{"formula": "Zn5Ga2", "sg": "I4/mmm, #139", "xc": "DFT-r2SCAN", "average volume per atom [Å^3/atom]": 15}
{"formula": "C6H4O2NCl", "sg": "P-1", "xc": "r²SCAN+rVV10", "average volume per atom [Å^3/atom]": 11, "lab value": "volume = 11.04 Å³/atom (90 K, diffraction)"}
{"formula": "TlBiSnBr6", "sg": "P42nm", "xc": "r²SCAN+rVV10", "average volume per atom [Å^3/atom]": 38}
{"formula": "Y3MnS6", "sg": "Cmc21", "xc": "DFT-r2SCAN", "average volume per atom [Å^3/atom]": 23}